Simulation summary

rVV10 predicts that NiFeSe₂ in P4̄m2, No. 115 (remark: not the ground state) has an elastic constant C12 of 17.55 GPa, an elastic constant C13 of 20.24 GPa, an elastic constant C33 of 47.64 GPa, an elastic constant C44 of 12.21 GPa, a largest spin moment on one atom of 1.627 μB and a Poisson's ratio (Hill average) of 0.270.
MACE-MPA-0 (machine-learned potential) predicts that Zr₂CoNi in P2₁/m, No. 11 (-1% biaxial strain in the (001) plane) has a lowest optical phonon at the zone centre (negative if imaginary) of 73.57 cm⁻¹.
N12 predicts that VGeAs in I4mm has a computed band gap of 0.0 eV.
MS2 gives AlBAs₂ in P4̄m2, No. 115 (+0.8% uniaxial strain along [001]) an energy relative to the unstrained cell of 0.596 meV/atom and a uniaxial stress, positive in tension of 1.337 GPa.
r2SCAN+rVV10 gives SnI2 in P3m1 (+1.12% shear strain between [0001] and [1-100]) a lowest optical phonon at the zone centre (negative if imaginary) of 13.77 cm⁻¹.
r²SCAN gives germanium oxide in Pnma, No. 62 (remark: without LO-TO splitting) a top optical phonon of 847 cm-1. Experimentally, GeO2 (rutile, P42/mnm) has a highest zone-centre phonon of 870 cm⁻¹ (single crystal, nonpolarized backscattering Raman).
GGA-PBEsol gives calcia a shear modulus (Hill average) of 80.11 GPa, a Young's modulus (Hill average) of 195.3 GPa, an elastic constant C11 of 230.0 GPa, an elastic constant C12 of 58.69 GPa, an elastic constant C44 of 76.62 GPa and a Poisson's ratio (Hill average) of 0.219. In the lab, CaO (Fm-3m) shows a shear modulus of 80.59 GPa (300 K), a Young's modulus of 200 GPa (ceramic), a C11 of 224 GPa (lime, single crystal, 298 K), a C12 of 59 GPa (NaCl type, single crystal, 298 K, adiabatic), a C44 of 80.6 GPa (lime, single crystal, 298 K) and a Poisson's ratio of 0.212 (rock salt, 298 K, Hill average of single-crystal constants, ultrasonic pulse).
MACE-MPA-0 (machine-learned potential) predicts that Mg₂AuZn₃ in R3̄m, No. 166 has a lowest optical phonon at the zone centre (negative if imaginary) of 38.80 cm⁻¹.
LAK predicts that Ca2SiTe4 in I-42m has a volume of 44 Å³/atom.
optB86b-vdW gives Pb₃ZnSTe₃ in R3m, No. 160 (on the lattice of Pb3CdSTe3) (remark: doubtful: the cells may differ in a second way, such as a distortion that only some of them made, so their differences needn't come from the stated change) a computed smallest direct gap of 0.776 eV.
GGA-PBEsol gives KLu₂TaO₆ in C2/m, No. 12 an elastic Debye temperature of 285.5 K.
HSEsol gives Si3CGe2 in I-4m2 a lowest optical phonon at the zone centre (negative if imaginary) of 94.47 cm⁻¹.
GGA-PBEsol predicts that ZnC₄H₄Se₄ in C2, No. 5 has a shear modulus (Hill average) of 8.36 GPa, a Young's modulus (Hill average) of 21.45 GPa, a Poisson's ratio (Hill average) of 0.282, a longitudinal speed of sound in a polycrystal of 3.012 km/s and a transverse speed of sound in a polycrystal of 1.659 km/s.
r2SCAN+SOC gives Pb₄SiGe₃ in P3m1, No. 156 a density of states within about 0.2 eV of the Fermi level of 0.162 states/eV per atom.
PBEsol+D3(BJ) gives tin triphosphide in Pmm2, No. 25 an energy of formation of 0.0 eV/atom.
PBEsol+DMFT predicts that ZrScFePd in I4/mmm, No. 139 has a largest lasting moment of a d shell in the paramagnet of 0.507 μB, a largest instantaneous moment of a d shell of 1.782 μB and a mass enhancement of the quasiparticles of 1.401.
PBEsol+SOC gives cubic mercuric telluride in F4̄3m, No. 216 (+1.5% biaxial strain in the (110) plane) an energy relative to the unstrained cell of 3.087 meV/atom and a mean in-plane stress, positive in tension of 1.002 GPa.
SCAN predicts that SrYAuS₃ in Cmcm, No. 63 has a computed smallest direct gap of 1.920 eV.
sX-LDA predicts that pyrite platinum pernitride (-1.5% uniaxial strain along [001]) has a computed band gap of 1.8 eV.
GGA-PBEsol gives Rh₂CuInB in P4/mmm, No. 123 an elastic constant C33 of 326.2 GPa, an elastic constant C44 of 31.79 GPa, a Drude plasma energy (mean over directions) of 4.516 eV, a Drude plasma energy (in the basal plane) of 3.833 eV, a Drude plasma energy (along c) of 5.638 eV and a resistivity times mean free path, ρλ (mean over directions) of 15.85 10⁻¹⁶ Ω m².
HSE gives Mg₂La₂Ag₃AuAl₂ in C2, No. 5 a volume of 23 Å³/atom.
r²SCAN predicts that Ba4Pt2ZnCuSb4 in Imm2 has a mean distance from Zn to its 3 nearest neighbours of 2.700 Å.
GGA-PBEsol predicts that Cs2PdBr3Cl in Amm2 has an energy of formation of -1.4 eV/atom.
rev-vdW-DF2 gives silicon monotelluride in Cmc2₁, No. 36 (-3% biaxial strain in the (010) plane) an energy relative to the unstrained cell of 14.64 meV/atom and a mean in-plane stress, positive in tension of -2.882 GPa.